Computed values

formula & space group & functional & result & expt. \\
\hline
Ta3I7 & C2/m & r2SCAN+rVV10 & magnetic moment 0.00 μ_B/atom & - \\
manganese fluoride (Mn$_{12}$F$_{23}$) & Cmmm & r2SCAN+U+rVV10 & crystallographic density D$_{x}$ 3.90 g cm⁻³; E$_{hull}$ (compound itself excluded from the hull) 41 meV per atom & - \\
mercury hafnium chloride (HgHfCl$_{6}$) & R-3 & r2SCAN+rVV10 & mean atomic volume 24.8 Å³/atom & - \\
Rb3Pt3Sb2 & R-3m & r2SCAN+rVV10 & mean atomic volume 28.0 Å³/atom & - \\
lithium iron fluoride (LiFeF$_{4}$) & Pnc2 & DFT-r2SCAN & formation energy -2.80 eV per atom & - \\
Y5Cd4 & I4/mmm & DFT-r2SCAN & crystallographic density D$_{x}$ 6.12 g cm⁻³; E$_{hull}$ (compound itself excluded from the hull) 9 meV per atom; E$_{coh}$ 3.11 eV per atom; Fermi-level density of states 0.73 per eV per atom & - \\
silver oxide (AgO) & P4$_{2}$/mmc & DFT-r2SCAN & formation energy -0.15 eV per atom & AgO (P21/c): formation enthalpy = -3 kcal/mol (298 K) \\
ZrCo4Cu & F-43m & DFT-r2SCAN & formation energy -0.10 eV per atom & - \\
lithium titanium oxide (Li$_{4}$TiO$_{4}$) & P-43m & r2SCANh & computed direct band gap 6.10 eV; crystallographic density D$_{x}$ 2.75 g cm⁻³; E$_{hull}$ (compound itself excluded from the hull) 87 meV per atom & - \\
potassium tantalum chloride (KTaCl$_{6}$) & C2/c & r2SCAN+rVV10 & mean atomic volume 25.9 Å³/atom & - \\
tungsten telluride (WTe$_{2}$) & P-3m1 & r2SCAN+rVV10 & crystallographic density D$_{x}$ 9.35 g cm⁻³; E$_{hull}$ (compound itself excluded from the hull) 37 meV per atom; E$_{coh}$ 4.55 eV per atom & WTe2 (orthorhombic, Pmn21): density = 9.43 g/cm³ (298 K) \\
sodium yttrium copper oxide (NaYCu$_{2}$O$_{4}$) & P4/mmm & DFT-r2SCAN & formation energy -1.89 eV per atom & - \\
PbLaO2F & Pnma & r2SCAN+rVV10 & mean atomic volume 19.5 Å³/atom & - \\
sodium lithium barium fluoride (NaLiBa$_{2}$F$_{6}$) & R-3 & DFT-r2SCAN & formation energy -3.70 eV per atom & - \\
Na$_{2}$Ni(SO$_{4}$)F$_{2}$ & C2/m & DFT-r2SCAN & maximum local moment m$_{max}$ 1.69 μB; saturation magnetisation μ_0M_s 0.00 T; energy gain of the FM state over the most stable alternative spin configuration -9 meV per magnetic atom & - \\
CsNaSnSeS & Pnma & r2SCAN+rVV10 & crystallographic density D$_{x}$ 3.95 g cm⁻³; E$_{hull}$ (compound itself excluded from the hull) 34 meV per atom; E$_{coh}$ 3.30 eV per atom & - \\
CrB$_{2}$O$_{3}$F$_{2}$ & Cm & DFT-HSE06 & computed direct band gap 4.49 eV & - \\
magnesium indium sulfide (MgIn$_{2}$S$_{4}$) & P3m1 & DFT-r2SCAN & formation energy -0.96 eV per atom & - \\
manganese rhenium oxide (MnRe$_{2}$O$_{8}$) & C2/m & DFT-HSE06 & computed E$_{g}$ 3.49 eV & - \\
palladosilicide (Pd$_{2}$Si) & - & DFT-r2SCAN & crystallographic density D$_{x}$ 9.45 g cm⁻³; E$_{hull}$ (compound itself excluded from the hull) -115 meV per atom; E$_{coh}$ 4.97 eV per atom; Fermi-level density of states 0.19 per eV per atom & density = 9.589 g/cm³ (Fe2P type, X-ray density) \\
CuZnGaSe3 & Cc & DFT-HSE06 & computed direct band gap 1.28 eV & - \\
Pb$_{3}$O$_{2}$(TeO$_{3}$) & Cmc2$_{1}$ & DFT-PBE & mean atomic volume 23.9 Å³/atom & - \\
LuAlO3 & C2/m & DFT-HSE06 & computed direct band gap 5.83 eV; crystallographic density D$_{x}$ 6.69 g cm⁻³ & LuAlO3 (perovskite, Pnma): density = 8.34 g/cm³ (single crystal) \\
LaMgCo$_{2}$Ni$_{2}$ intermetallic & Imm2 & DFT-r2SCAN & mean atomic volume 15.2 Å³/atom & - \\
potassium bismuth copper sulfide (KBi$_{2}$CuS$_{4}$) & Cmc2$_{1}$ & DFT-HSE06 & computed E$_{g}$ 1.43 eV & - \\
lanthanum gadolinium iodide (LaGdI$_{6}$) & R-3 & r2SCAN+rVV10 & crystallographic density D$_{x}$ 4.59 g cm⁻³; E$_{hull}$ (compound itself excluded from the hull) 104 meV per atom; E$_{coh}$ 3.73 eV per atom & - \\
calcium magnesium aluminum nitride (CaMg$_{2}$AlN$_{3}$) & P6$_{3}$mc & DFT-r2SCAN & computed E$_{g}$ 2.50 eV & CaMg2AlN3 (hexagonal layered, split Al site, P63/mmc): band gap = 3.54 eV (powder, 300 K, diffuse reflection spectroscopy) \\
Sr$_{2}$SiSe$_{4}$ & P2$_{1}$/m & DFT-r2SCAN & crystallographic density D$_{x}$ 4.38 g cm⁻³; E$_{hull}$ (compound itself excluded from the hull) -25 meV per atom; E$_{coh}$ 4.23 eV per atom & - \\
CrVO4-type VPO4 & Cmcm & r2SCAN+U & current spin polarization along the optimal direction 0.0 %; largest altermagnetic band splitting 0.00 eV; average altermagnetic (AM) splitting of opposite-spin bands 0.000 eV; E(lowest non-altermagnetic order) − E(lowest altermagnetic order) -2.2 meV per magnetic atom & - \\
ordered MnTe$_{0.75}$Se$_{0.25}$ & I-42m & DFT-r2SCAN & maximum local moment m$_{max}$ 4.26 μB; saturation magnetisation μ_0M_s 0.00 T; energy gain of the FM state over the most stable alternative spin configuration -110 meV per magnetic atom & - \\
La$_{2}$Sb$_{2}$AsTe & P4/nmm & r2SCAN+rVV10 & mean atomic volume 29.4 Å³/atom & - \\
lithium manganese fluoride (Li$_{2}$MnF$_{5}$) & C2/c & r2SCAN+U & maximum local moment m$_{max}$ 3.29 μB; saturation magnetisation μ_0M_s 0.00 T; energy gain of the FM state over the most stable alternative spin configuration -9 meV per magnetic atom & - \\